DFT results

NSc3Zr (Pm-3m, no. 221) by r2SCAN => V/N 19.1 A^3/atom
Ta8NiPd (P4/mmm) by r2SCAN => V/N 17.0 A^3/atom
CuMnS2 (I-42d, no. 122) by r2SCAN => V/N 18.9 A^3/atom
GeNb4S4 (I4/mcm) by r2SCAN => V/N 28.4 A^3/atom
BCT-OZn by r2SCAN => V/N 12.3 A^3/atom; vs measured: OZn (P63mc): volume 11.90 Å³/atom (293 K, diffraction)
Se4SnTe8Zn11 (P1, no. 1) by r2SCAN+rVV10 => V/N 26.9 A^3/atom
GdH3Lu2O3 (Imm2, no. 44) by r2SCAN => V/N 11.8 A^3/atom
BLiMgN2 (I-4m2, no. 119) by r2SCAN+rVV10 => V/N 12.5 A^3/atom
chalcopyrite GeP2Zn by HSE06+D3 => V/N 19.4 A^3/atom; vs measured: volume 20.05 Å³/atom (diffraction)
antifluorite Ca2Ge by r2SCAN => V/N 30.8 A^3/atom; vs measured: Ca2Ge (P63mc): volume 31.39 Å³/atom (diffraction)
La2Th (Immm, no. 71) by r2SCAN+rVV10 => V/N 33.7 A^3/atom
ordered Sr6.5Ca13.5AlP14 (P3, no. 143) by LAK => V/N 28.6 A^3/atom
AsO4Ta (Cc, no. 9) by r2SCAN => V/N 13.4 A^3/atom
NbS3Ta (P6322, no. 182) by r2SCAN => V/N 18.5 A^3/atom
AlCsGeO4 (P21, no. 4) by r2SCAN0 => V/N 17.1 A^3/atom
CuO5Ti2 (Cmcm, no. 63) by r2SCAN+U => V/N 11.4 A^3/atom
NaAcSe2 (R-3m) by PBE0 => V/N 30.6 A^3/atom
GdO4RbTi (P-421m, no. 113) by r2SCAN => V/N 14.3 A^3/atom
F7SbTe (P1, no. 1) by r2SCAN+rVV10 => V/N 14.8 A^3/atom
ordered Cs0.5Na2.5Lu5O9 (C2/m, no. 12) by r2SCAN => V/N 15.3 A^3/atom
B32Co3Mn5 (P2/m, no. 10) by r2SCAN => V/N 7.2 A^3/atom
Hf8N9Sc2Sn2 (R-3m, no. 166) by r2SCAN => V/N 13.2 A^3/atom
AlNO6Si2Sr2 (P-421m, no. 113) by r2SCAN => V/N 13.3 A^3/atom
Ir2MoNb2Pt6Ta (Pmm2, no. 25) by r2SCAN => V/N 15.4 A^3/atom
Y3Ni2CuSi5S (Pmmn) by r2SCAN => V/N 16.5 A^3/atom
CsPt4 (P63/mmc, no. 194) by r2SCAN => V/N 30.7 A^3/atom
InLi4S8SbZn2 (C2, no. 5) by r2SCAN+rVV10 => V/N 21.2 A^3/atom
Al2MgN2 (P63/mmc, no. 194) by r2SCAN => V/N 11.2 A^3/atom
ScAl3C3 (P63/mmc) by r2SCAN+rVV10 => V/N 11.5 A^3/atom; vs measured: volume 11.68 Å³/atom (diffraction)
AlGe8La12Si3 (Amm2, no. 38) by r2SCAN => V/N 26.9 A^3/atom
ClInS (F-43m, no. 216) by r2SCAN+rVV10 => V/N 24.9 A^3/atom
ordered NiCuGa0.25Al1.75 (P4mm, no. 99) by r2SCAN => V/N 12.3 A^3/atom